Compound & Space group & Case & Theory & Remark & Result & lab value \\
\hline
NaNbTe2 & P-6m2 & - & PET-OMat-S (machine-learned potential) & - & bulk modulus 46 GPa & - \\
CNTaTi & Pmn2$_{1}$ & - & DFT-HSE06 & doubtful: it includes the strain energy of another functional's geometry & energy of formation -1.1 eV per atom & - \\
rock-salt PbTe & - & +3.6% uniaxial strain parallel to [111] & DFT-HSE06 & - & calculated band gap 0.8 eV & unstrained PbTe (Fm-3m): band gap 0.32 eV (298 K) \\
Ir$_{6}$RuTi & P4/mmm & - & DFT-PBEsol & - & bulk modulus 348 GPa & - \\
AsTi & P-6m2 & biaxially strained by -1% in the (0001) plane & HSE12s & - & volume 17 Å³ per atom & - \\
Hf$_{4}$ScTi & Amm2 & biaxially strained by +2.4% in the (100) plane & optB86b-vdW & - & density of states within about 0.2 eV of the Fermi level 0.776 states/eV per atom & - \\
BaMgAsH & P3m1 & - & DFT-PBEsol & without LO-TO splitting & top optical phonon 854 cm⁻¹ & - \\
Pd$_{2}$ZnZr & P6$_{3}$/mmc & - & optB86b-vdW & - & density of states within about 0.2 eV of the Fermi level 0.546 states/eV per atom & - \\
Bi$_{3}$ScSe$_{4}$Te$_{2}$ & Cm & - & DFT (LDA) & doubtful & hole mass (harmonic mean over directions) 0.597 m_e & - \\
Ga2SSe2 & I41md & - & DFT-r2SCAN & - & calculated band gap 2.3 eV & - \\
GePd$_{5}$Sb & P4/mmm & - & MACE-MPA-0 (machine-learned potential) & - & shear modulus (Hill average) 43.30 GPa; Young's modulus (Hill average) 117.4 GPa; elastic constant C11 179.4 GPa; elastic constant C12 114.8 GPa; elastic constant C13 112.5 GPa; elastic constant C33 178.9 GPa & - \\
NiAs-type BaO & P63/mmc & -2% biaxial strain in the (11-20) plane & DFT-PBEsol & - & energy relative to the unstrained cell 6.535 meV/atom; mean in-plane stress, positive in tension -2.616 GPa & - \\
AlLa$_{3}$Tl$_{2}$Y$_{3}$Zn$_{3}$ & Imm2 & - & MACE-MPA-0 (machine-learned potential) & - & volume 27 Å³ per atom & - \\
P$_{2}$Se & P2$_{1}$/m & - & r2SCAN+D3(BJ) & - & energy of formation 0.0 eV per atom & - \\
Nb$_{2}$Ti & I4/mmm & - & DFT-HSE06 & - & calculated band gap 0.0 eV & - \\
CuLiO$_{4}$Sr$_{2}$ & P4/mmm & - & DFT-PBEsol & without LO-TO splitting & top optical phonon 587 cm⁻¹ & - \\
BiO$_{5}$P & C2/c & - & DFT-PBEsol & - & volume 14 Å³ per atom & - \\
SbScSe & P4/nmm & +3% uniaxial strain parallel to [001] & DFT-HSE06 & - & volume 24 Å³ per atom & - \\
Hf3TiPd2 & P4mm & -1.6% biaxial strain in the (001) plane & HSE12s & - & density of states within about 0.2 eV of the Fermi level 0.575 states/eV per atom; energy relative to the unstrained cell 5.673 meV/atom; mean in-plane stress, positive in tension -2.928 GPa & - \\
Au$_{4}$BiSb$_{3}$Sr$_{4}$ & P-43m & - & DFT (LDA) & - & density of states within about 0.4 eV of the Fermi level 0.093 states/eV per atom & - \\
NbSiAs & P4/nmm & -1% biaxial strain in the (110) plane & MACE-MPA-0 (machine-learned potential) & - & volume 16 Å³ per atom & unstrained NbSiAs (P4/nmm): volume 16.04 Å³/atom (diffraction) \\
AuGeIn$_{2}$Sr & I4mm & - & DFT-PBEsol & - & energy of formation -0.5 eV per atom & - \\
ordered In$_{0.5}$Ga$_{0.5}$S & R3m & biaxially strained by -1% in the (0001) plane & PBE0 & - & calculated smallest direct gap 2.854 eV & - \\
ordered Mg$_{0.8}$Zn$_{0.2}$O & I4/m & - & DFT (LDA) & without LO-TO splitting & top optical phonon 535 cm⁻¹ & - \\